crystal	symmetry	functional	average volume per atom [A^3/atom]	experiment
zincblende manganese sulfide	-	r2SCAN+rVV10	21	volume = 21.95 Å³/atom (diffraction)
CuTm2BaO5	Pnma	B3LYP	14	volume = 13.28 Å³/atom (diffraction)
Na6Si3OS8	P2_1/c	RPBE	24	-
β-lead dioxide	-	LAK	15	volume = 13.88 Å³/atom (diffraction)
YAl2	Fd-3m	DFT (PBEsol)	20	-
MoPt2-type Pt2V	Immm	LAK	15	volume = 14.39 Å³/atom (diffraction)
ZnWO4	P2/c	r2SCAN+D4	11	volume = 11.07 Å³/atom (293 K, diffraction)
TiCu2Rb2S4	P4_2/mcm	LAK	24	volume = 22.95 Å³/atom (153 K, diffraction)
U3Si	I4/mcm	r2SCAN+rVV10	19	volume = 19.77 Å³/atom (diffraction)
pyrite-type nickel diselenide	-	B3LYP	20	volume = 17.67 Å³/atom (diffraction)
thorium oxyselenide	P4/nmm	r2SCAN0	19	volume = 18.88 Å³/atom (100 K, diffraction)
lead chromate	P2_1/c	DFT (PBEsol)	14	volume = 14.67 Å³/atom (diffraction)
chalcopyrite CdSiAs2	I-42d	hybrid DFT (HSE06)	24	-
andradite (Fe2Ca3Si3O12)	-	revTPSS	11	volume = 10.98 Å³/atom (350 K, diffraction)
sodium hydride	Fm-3m	DFT (r2SCAN)	14	volume = 14.53 Å³/atom (diffraction)
rock-salt PbSe	Fm-3m	PBE0	29	volume = 28.45 Å³/atom (120 K, diffraction)
PtHg2	P4/mmm	MS2	22	volume = 21.33 Å³/atom (diffraction)
β-nickel(II) sulfide	-	BLYP	15	volume = 13.96 Å³/atom (diffraction)
B2 RuZr	Pm-3m	PET-MAD (a learned potential that was trained on r2SCAN), at its own relaxed structure and not DFT's	17	volume = 17.16 Å³/atom (diffraction)
ferruccite (sodium tetrafluoroborate)	-	MS2	12	volume = 12.11 Å³/atom (diffraction)
antiferroelectric orthorhombic sodium niobate	Pbcm	hybrid DFT (HSE06)	12	volume = 11.89 Å³/atom (diffraction)
cobalt diphosphide	P2_1/c	DFT (r2SCAN)	13	-
C15 NbCo2	Fd-3m	DFT (r2SCAN)	13	volume = 12.95 Å³/atom (diffraction)
marcasite-type ruthenium diantimonide	Pnnm	optB86b-vdW	22	volume = 21.05 Å³/atom (diffraction)